{"compound": "LiFe6Ge4", "space_group": "R-3m, No. 166", "system": "(0001) slab, 19.1 Å film", "method": "LDA", "total magnetic moment per atom [Bohr magnetons per atom]": 0.85}
{"compound": "PbMnCl2I2", "space_group": "P2/m, No. 10", "method": "HSE06", "total magnetic moment per atom [Bohr magnetons per atom]": 0.83}
{"compound": "ilmenite NiTiO3", "space_group": "R-3", "system": "(10-11) surface, 8.4 Å film", "method": "r2SCAN", "total magnetic moment per atom [Bohr magnetons per atom]": 0.40}
{"compound": "fcc Ni", "experiment": "saturation moment per atom = 0.6 μB (bulk)", "method": "PBEsol", "total magnetic moment per atom [Bohr magnetons per atom]": 0.66}
{"compound": "β-Co", "system": "(001) slab, 15.6 Å film", "method": "LDA", "total magnetic moment per atom [Bohr magnetons per atom]": 1.60}
{"compound": "L12 Ni3Pt", "space_group": "Pm-3m, No. 221", "experiment": "saturation moment per atom = 0.415 μB (Cu3Au type, 0 K, ordered state)", "method": "PBE", "total magnetic moment per atom [Bohr magnetons per atom]": 0.62}
{"compound": "ordered FeSe0.5Te0.5", "space_group": "P-6m2, No. 187", "system": "(11-20) slab, 4.0 Å film", "method": "LDA", "total magnetic moment per atom [Bohr magnetons per atom]": 1.74}
{"compound": "O3-KCrS2", "system": "(11-20) slab, 7.2 Å film", "method": "PBE", "total magnetic moment per atom [Bohr magnetons per atom]": 0.75}
{"compound": "MnFeAl2", "space_group": "P4/mmm", "experiment": "MnFeAl2 (alloy, Pm-3m): saturation moment per atom = 0.4725 μB (5 K, vibrating sample magnetometry)", "method": "PBEsol", "total magnetic moment per atom [Bohr magnetons per atom]": 0.63}
{"compound": "Fe2PBr", "space_group": "P4mm", "system": "sheet, 2 layers", "method": "PBE+D3(BJ)", "total magnetic moment per atom [Bohr magnetons per atom]": 1.15}
{"compound": "Ti3O5", "system": "film, in (001) orientation,, about 10 Å thick, with V for the outermost Ti", "method": "r2SCAN", "total magnetic moment per atom [Bohr magnetons per atom]": 0.38}
{"compound": "alpha-MnTe", "system": "(11-20) slab, 6.3 Å film", "method": "PBE", "remark": "not the ground state", "total magnetic moment per atom [Bohr magnetons per atom]": 2.07}
{"compound": "FeCo3", "space_group": "C2/c, No. 15", "system": "(001) slab, 6.1 Å film", "method": "PBEsol", "total magnetic moment per atom [Bohr magnetons per atom]": 1.89}
{"compound": "Heusler TiCo2Mn", "space_group": "Fm-3m", "system": "(110) surface, 8.3 Å film", "method": "PW91", "remark": "doubtful", "total magnetic moment per atom [Bohr magnetons per atom]": 1.07}
{"compound": "MnP", "space_group": "Pnma, No. 62", "system": "(100) slab, 10.3 Å film", "method": "PBEsol", "total magnetic moment per atom [Bohr magnetons per atom]": 0.76}
{"compound": "IrRh2Co9", "space_group": "P-62m", "method": "RPBE", "total magnetic moment per atom [Bohr magnetons per atom]": 1.43}
{"compound": "MnFeAl2F10", "space_group": "C2/m", "method": "PBE", "total magnetic moment per atom [Bohr magnetons per atom]": 0.64}
{"compound": "FeNiB2", "space_group": "Amm2, No. 38", "system": "(010) slab, 4.3 Å film", "method": "RPBE", "total magnetic moment per atom [Bohr magnetons per atom]": 0.42}
{"compound": "BaMn2P2", "system": "film, in (101) orientation,, about 11 Å thick, with Sb for the outermost P", "method": "r2SCAN", "total magnetic moment per atom [Bohr magnetons per atom]": 1.01}
{"compound": "spinel CdCr2Se4", "space_group": "Fd-3m", "experiment": "saturation moment per atom = 0.8543 μB (magnetometry)", "method": "B3LYP", "total magnetic moment per atom [Bohr magnetons per atom]": 0.86}
{"compound": "CsCl-type NiMn", "system": "(110) slab, 4.1 Å film", "method": "PBEsol", "total magnetic moment per atom [Bohr magnetons per atom]": 2.23}
{"compound": "Fe3Pt", "system": "film, in (111) orientation,, about 9 Å thick", "method": "PW91", "total magnetic moment per atom [Bohr magnetons per atom]": 2.20}
{"compound": "FeCo3PtNi3", "space_group": "P-4m2", "method": "PW91", "total magnetic moment per atom [Bohr magnetons per atom]": 1.20}
{"compound": "CaMnBi2", "space_group": "P4/nmm, No. 129", "method": "PBE", "remark": "not the ground state", "total magnetic moment per atom [Bohr magnetons per atom]": 0.95}
{"compound": "Cu2MnSn", "space_group": "Cmcm", "system": "(001) surface, 4.3 Å film", "method": "WC", "total magnetic moment per atom [Bohr magnetons per atom]": 1.01}
{"compound": "ordered CrAs0.5Sb0.5", "space_group": "Pmn2_1, No. 31", "system": "(100) slab, 3.6 Å film", "method": "LDA", "total magnetic moment per atom [Bohr magnetons per atom]": 1.38}
{"compound": "MnSn2", "space_group": "I4/mcm, No. 140", "method": "r2SCAN", "total magnetic moment per atom [Bohr magnetons per atom]": 0.83}
{"compound": "CoCu", "space_group": "P4/mmm, No. 123", "method": "RPBE", "total magnetic moment per atom [Bohr magnetons per atom]": 0.89}
{"compound": "B2 CoFe", "space_group": "Pm-3m", "experiment": "saturation moment per atom = 2.35 μB (CsCl type (B2), atomically ordered)", "method": "LDA", "total magnetic moment per atom [Bohr magnetons per atom]": 2.20}
{"compound": "RuCoSi2", "space_group": "P2_1, No. 4", "system": "(100) slab, 4.6 Å film", "method": "PBEsol", "total magnetic moment per atom [Bohr magnetons per atom]": 0.00}
{"compound": "MnCoS2", "space_group": "P-3m1", "system": "(10-10) surface, 11.3 Å film", "method": "PBE", "remark": "doubtful", "total magnetic moment per atom [Bohr magnetons per atom]": 0.52}
{"compound": "Ni2Cu3", "space_group": "C2/m, No. 12", "system": "(001) slab, 4.0 Å film", "method": "r2SCAN", "total magnetic moment per atom [Bohr magnetons per atom]": 0.34}